Calculated properties

| formula | symmetry | case | lab value | theory | theoretical largest energy gap near the Fermi level [eV] | theoretical energy gap between occupied and unoccupied states [eV] |
|---|---|---|---|---|---|---|
| InB3N4 | P3m1 | neutral B interstitial (B_i), 32-atom cell | - | HSE | 1.073 | 0.000 |
| ordered In0.8Ga0.2N | I-4 | - | In0.8Ga0.2N (alloy, P63mc): band gap 0.98 eV (film, 10 K, photoluminescence) | HSE12 | 1.260 | 1.260 |
| ScRbS2O8 | P-3 | - | - | DD-RSH-CAM | 9.882 | 9.882 |
| Hg4Zn2Se3Te3 | Pm | Ga substituting for Hg (site 4 of 4), 1 in 8 | - | HSE | 0.205 | 0.000 |